Computed values

- RbAuCdS2 (rubidium gold cadmium sulfide) [Pcca], (001) face, thickness t = 7.0 Å: vdW-DF3-opt1 IP 4.94 eV
- GdMnSi (gadolinium manganese silicide) [P4/nmm]: PBEsol+SOC net spin moment 3.05 Bohr magnetons per atom; vs experimental value: saturation moment per atom = 1.7 μB (PbFCl type, 77 K, magnetisation)
- Rh-Pt-Ni-Ga compound RhPtNiGa [F-43m], (110) face, thickness t = 6.3 Å: PET-OMat-S (machine-learned potential) surface energy σ 1.49 J/m2
- La3BiO [R-3m], Ge substituting for Bi, 1 in 7: r2SCAN+rVV10 density of states within about 0.4 eV of the Fermi energy 0.970 states/eV per atom
- Ti-Ni-Zn compound Ti2Ni2Zn3 [R-3m]: r2SCAN+rVV10 formation energy per atom -0.31 eV/atom
- Ga5N3Se2S [Pmm2]: PET-OMAD-S (machine-learned potential) shear modulus (VRH average) 60.52 GPa, E_VRH 151.0 GPa, maximum zone-centre phonon frequency ω_max of the modelled cell 609.2 cm-1, Ga5N3Se3–Ga5N3S3 mixing energy (Pmm2 endmembers as reference) 17.30 meV/atom, Poisson's ratio (Voigt–Reuss–Hill average) 0.247, longitudinal sound velocity v_l (polycrystalline) 5.659 km/s
- Si2C (disilicon carbide) [I4_1/amd], (110) face, thickness t = 6.9 Å: HSE03 (remark: doubtful: it includes the strain energy of another functional's geometry) surface energy σ 2.16 J/m2
- Co-Au-Ag-In compound CoAu2AgIn [P3m1], (11-20) face, thickness t = 6.5 Å: DFT-r2SCAN density of states within about 0.2 eV of the Fermi energy 0.392 states/eV per atom, spin polarization ratio near the Fermi energy -8.17 %, maximum spin magnetic moment on a single atom 2.042 Bohr magnetons
- NaLi4NBr2 [R-3m], neutral vacancy on the lithium sublattice (6-fold site), 32-atom simulation cell: DFT-r2SCAN net spin magnetization integrated over the cell 1 Bohr magnetons, maximum spin magnetic moment on a single atom 0.405 Bohr magnetons
- D019 Fe3Ge [P6_3/mmc]: DFT-HSE06 density of states within about 0.2 eV of the Fermi energy 0.300 states/eV per atom, spin polarization ratio near the Fermi energy -21.08 %, maximum spin magnetic moment on a single atom 2.852 Bohr magnetons; vs experimental value: ordered moment = 2 μB (hexagonal kagome, Mn3Sn type, for Fe)
- CrB (chromium monoboride), (100) thin film, ≈9 Å thick, Cr → Mo substitution at the outermost Cr sites: DFT-PBEsol vacuum work function 4.64 eV
- Ti-Cu-Al compound TiCuAl [P-6m2], neutral aluminum antisite on the copper site, 36-atom simulation cell: r2SCAN+rVV10 density of states within about 0.4 eV of the Fermi energy 0.647 states/eV per atom
- Ni2PTe2 [P6_3/mmc], two-dimensional structure, thickness of 3 layers: r2SCAN+D3(BJ) cleaving energy 0.47 J/m2
- Pb4SnSTe4 [Cm]: PET-OMAD-S (machine-learned potential) shear modulus (VRH average) 19.97 GPa, E_VRH 51.86 GPa, Poisson's ratio (Voigt–Reuss–Hill average) 0.299, longitudinal sound velocity v_l (polycrystalline) 2.965 km/s, isotropic aggregate V_S 1.589 km/s, Debye temperature derived from elastic moduli 167.7 K
- Mg-Sc-Ni compound MgSc3Ni8 [Cm], copper at the nickel position (site 1 of 4), 1/24 substitution: DFT-r2SCAN density of states within about 0.4 eV of the Fermi energy 0.776 states/eV per atom
- GaTaO4 (gallium tantalate) [Cmmm], sulfur at the oxygen position (next to 1 Ga and 2 Ta), 1/16 substitution: rMS-RPBEl calculated widest DOS gap near the Fermi level E_F 2.089 eV, calculated energy gap between occupied and unoccupied states 2.089 eV; vs experimental value: undoped GaTaO4 (P2/c): band gap = 4.61 eV (powder, diffuse reflectance)
- Sc2Mo2B3 (scandium molybdenum boride) [P-1]: DFT-r2SCAN atomic volume 14.2 Å³ per atom
- B2PSb (11-20) [R3m], thickness t = 3.5 Å: DFT-r2SCAN CBM depth below vacuum 4.13 eV
- MnFe2B (manganese iron boride) [I-4], (100) face, thickness t = 8.3 Å: DFT-r2SCAN vacuum work function 4.19 eV
- La4NiPdN4 [Cmmm]: N12 atomic volume 17.0 Å³ per atom
- CmCl3 [P63/m], (0001) surface, 8.2 Å film: DFT-HSE06 net spin moment 1.75 Bohr magnetons per atom
- CsCl-type PdAl, niobium at the palladium position, 1/16 substitution: optPBE-vdW density of states within about 0.4 eV of the Fermi energy 0.366 states/eV per atom
- RuOsTe4 (ruthenium osmium telluride) [P2/m]: SG4 hole eff. mass (directional harmonic avg.) 0.385 m0
- Sc-Pd-Ga compound Sc2Pd2Ga [Immm]: AM05 density of states within about 0.2 eV of the Fermi energy 0.674 states/eV per atom
- Heusler HfPd2Sn (110), thickness t = 4.6 Å: DFT-HSE06 vacuum work function 4.01 eV
- GaAl3P3Sb [R3m]: B3LYP bulk elastic modulus 72 GPa
- ZnAlSbTe [R3m]: DFT-r2SCAN CBM effective mass 0.14 m0
- MgZrSb2 (magnesium zirconium antimonide) [P-3m1]: r2SCAN+SOC density of states within about 0.4 eV of the Fermi energy 0.313 states/eV per atom
- Rh-Sn compound Rh3Sn4 [R-3m]: DFT-r2SCAN density of states within about 0.4 eV of the Fermi energy 0.435 states/eV per atom
- TiSn3NbS10 (titanium tin niobium sulfide) [P3m1], neutral titanium antisite on the tin site (site 2 of 3), 45-atom simulation cell: r2SCAN+D3(BJ) density of states within about 0.4 eV of the Fermi energy 0.238 states/eV per atom
- SrMg2PtSi (strontium magnesium platinum silicide) [I4mm]: DFT-HSE06 density of states within about 0.4 eV of the Fermi energy 0.317 states/eV per atom
- Na2AgTlF6 (sodium silver thallium fluoride) [R3], tin at the thallium position, 1/4 substitution: mBEEF (remark: doubtful: it includes the strain energy of another functional's geometry) substitutional energy -2.57 eV